DFT results

With GLLB-SC, we obtain for trigonal ordered Mg$_{0.5}$Cd$_{0.5}$S$_{0.5}$Se$_{0.5}$ in P3m1 (+2.4% uniaxial deformation along [11$\bar{2}$0]) a hole eff. mass (directional harmonic avg.) of 0.560 m_0.
With PBE, we obtain for hexagonal ordered NiSe$_{0.25}$Te$_{0.75}$ in P$\bar{6}$m2 (remark: doubtful: the average over energy may be far from the value at the Fermi level itself, and can even change the other way) a mean density of states in a window of roughly ±0.4 eV centred on E$_{F}$ of 0.683 states/eV per atom.
With PBE, we obtain for cubic Sr$_{2}$Ta$_{2}$O$_{7}$ in Fd$\bar{3}$m a calculated smallest direct gap of 1.639 eV. Experiment gives Sr2Ta2O7 (Cmcm) a band gap of 4.6 eV.
With PBE, we obtain for orthorhombic K$_{2}$S$_{3}$ in Cmc2$_{1}$ (remark: without LO-TO splitting) a highest optical phonon frequency at Γ of 447 cm^-1.
Calculations on trigonal HfReS$_{2}$Se$_{2}$ in P3m1 (constrained to the MoReS$_{2}$Se$_{2}$ lattice) with PBE yield a mean density of states in a window of roughly ±0.4 eV centred on E$_{F}$ of 0.737 states/eV per atom.
Calculations on hexagonal KPb$_{2}$PCl$_{2}$ in P$\bar{6}$m2 (under 6 GPa pressure) with PBEsol yield a change in cell volume of -12.22 %.
With PET-OMat-S (machine-learned potential), we obtain for Ni3Sb in Pm-3m (remark: without LO-TO splitting) a highest optical phonon frequency at Γ of 243 cm^-1.
Calculations on MnI2 in P-3m1 (at 2 GPa) with LDA (remark: not the ground state) yield a magnetic moment per atom of 1.67 Bohr magnetons per atom.
Calculations on Sr2HfZrO6 in C2/m with r²SCAN (remark: doubtful) yield a hole eff. mass (directional harmonic avg.) of 2.183 m_0.
Calculations on trigonal NbSnS$_{2}$Se$_{2}$ in P3m1 ((0001) in-plane biaxial strain of +0.8%) with rev-vdW-DF2 yield a strain along the (0001) plane normal of -0.564 %.
With revPBE, we obtain for monoclinic Ba$_{2}$BiPbS$_{6}$ in C2/m a mean density of states in a window of roughly ±0.2 eV centred on E$_{F}$ of 0.551 states/eV per atom.
With PBEsol, we obtain for hcp Li in P63/mmc (remark: without LO-TO splitting) a highest optical phonon frequency at Γ of 322 cm^-1.
Calculations on Pb2TiZrO6 in P4mm with SevenNet-0 (machine-learned potential) yield an average volume per atom of 14.4 A^3/atom.
With PBE0@PBE, we obtain for tetragonal PbSi$_{5}$N$_{8}$ in I$\bar{4}$ a calculated E$_{g}$ of 4.00 eV.
Calculations on LaPb2TaO6 in R-3 (+3.6% shear strain between [11-20] and [0001]) with PBE yield an average nearest-neighbor distance of 2.164 Å, a minimum first-shell distance around Ta of 2.007 Å and a maximum first-shell bond length around tantalum of 2.031 Å.
Calculations on monoclinic InGa$_{5}$N$_{6}$ in Cm ((001) in-plane biaxial strain of -1.5%) with PBEsol+D3(BJ) yield a calculated E$_{g}$ of 1.29 eV.
With PBE, we obtain for Li2TiMoO6 in Pmm2, orthorhombic a unit-cell parameter a of 3.742 Å, a lattice parameter b of 7.519 Å, a c of 4.487 Å, a theoretical density of 3.336 g/cm^3 and an average nearest-neighbor distance of 1.821 Å.
Calculations on trigonal CoNi$_{5}$O$_{6}$ in P$\bar{3}$m1 (ε$_{biax}$ = +2.4% in the (0001) plane, all other strains zero) with SCAN yield a highest spin magnetic moment among all atomic sites of 2.599 μ_B.
Calculations on ZrCd2 in I4/mmm (-3% biaxial strain in the (001) plane) with PET-OMAD-S (machine-learned potential) yield a minimum optical phonon frequency ω$_{min}$ at the Γ point (imaginary modes negative) of 96.20 cm^-1.
With PBE, we obtain for monoclinic Co$_{2}$PtIrSi$_{4}$ in Pm a mean density of states in a window of roughly ±0.2 eV centred on E$_{F}$ of 0.260 states/eV per atom.
Calculations on trigonal ordered HgS$_{0.375}$Se$_{0.375}$Te$_{0.25}$ in P3m1 with Stillinger-Weber (force field) yield a minimum optical phonon frequency ω$_{min}$ at the Γ point (imaginary modes negative) of 16.44 cm^-1.
With PBE0, we obtain for monoclinic CdMnSe$_{2}$ in Cm (+0.75% uniaxial deformation along [001]) a highest spin magnetic moment among all atomic sites of 4.332 μ_B.
With SevenNet-l3i5 (machine-learned potential), we obtain for orthorhombic Ta$_{3}$Mo$_{2}$ in Fmmm a shear modulus (VRH average) of 31.29 GPa, a polycrystalline Young's modulus (Hill) of 89.48 GPa, a Hill-averaged Poisson ratio of 0.430, a longitudinal acoustic velocity (polycrystalline average) of 4.247 km s⁻¹, a transverse sound velocity v$_{t}$ of the polycrystalline aggregate of 1.488 km s⁻¹ and a θ$_{D}$ from elastic constants of 194.8 K.
Calculations on tetragonal GeO$_{2}$ ((100) in-plane biaxial strain of -1%) with r²SCAN yield a calculated E$_{g}$ of 2.60 eV. When unstrained GeO2 (rutile, P42/mnm) is measured, the optical gap is 5.35 eV (direct-allowed transition).